{"compound": "C6H13N3O11P2Zn2", "space_group": "P-1", "method": "r2SCAN+rVV10", "N 2p orbital occupancy per atom": 3.7, "barycentre of the filled part of the N 2p band referenced to the valence band edge E_v [eV]": -6.39, "H 1s orbital occupancy per atom": 0.5, "barycentre of the filled part of the H 1s band referenced to the valence band edge E_v [eV]": -6.55, "Zn 3d orbital occupancy per atom": 9.9, "barycentre of the filled part of the Zn 3d band referenced to the valence band edge E_v [eV]": -3.84}
{"compound": "Mn₃(SeO₃)₃·H₂O", "space_group": "P1̄", "method": "r2SCAN+U", "largest spin magnetic moment in an atom-centered sphere [μ_B]": 4.27, "lab value": "ordered moment 4.2 μB (triclinic selenite hydrate, for Mn, 2 K, neutron powder diffraction)"}
{"compound": "Ca2Rh4SnGe3", "space_group": "P-4m2", "method": "r²SCAN", "ε_1 at 633 nm": -8.3, "imaginary part of the dielectric function at 633 nm": 14}
{"compound": "Al₆Pd₃Mg", "space_group": "P2₁/m", "method": "r²SCAN", "resistivity × MFP, worst axis [×10⁻¹⁶ Ω m²]": 35.7}
{"compound": "Nb₂Ti₄C₃P₃", "space_group": "C2/c", "method": "r²SCAN", "average volume per atom [Å³ per atom]": 13}
{"compound": "SnIn₂Sr", "space_group": "P2₁/m", "method": "r²SCAN", "plasma frequency [eV]": 2.63, "RMS Fermi velocity [×10⁵ m/s]": 5.48, "ρ_0 × λ [×10⁻¹⁶ Ω m²]": 43.0, "minimum plasma frequency [eV]": 1.79, "maximum plasma energy ħω_p [eV]": 3.17, "resistivity × MFP along the best axis [×10⁻¹⁶ Ω m²]": 31.3}
{"compound": "Eu(OH)Br·2H₂O", "space_group": "P4/nmm", "method": "r2SCAN+rVV10", "average volume per atom [Å³ per atom]": 11}
{"compound": "C₂H₁₀Cl₂N₂", "space_group": "P2₁/c", "method": "r2SCAN+rVV10", "elastic constant C46 [GPa]": 0.0}
{"compound": "SnRuFeHf", "space_group": "F4̄3m", "method": "HSE06", "calculated band gap [eV]": 0.3}
{"compound": "MgHgSi2P4", "space_group": "I-4", "method": "r²SCAN", "splitting of the top two valence bands [eV]": 0.08}
{"compound": "Mn4Si7", "space_group": "P-4c2", "method": "r²SCAN", "density ρ [g cm⁻³]": 5.39, "lab value": "density 5.186 g/cm³ (tetragonal Mn4Si7 type)"}
{"compound": "BiCa₄SbS", "space_group": "I4mm", "method": "r2SCAN+rVV10", "E_above_hull [meV per atom]": 81, "cohesive energy [eV/atom]": 3.91, "density ρ [g cm⁻³]": 4.00, "DFT+SOC formation energy [eV/atom]": -1.431}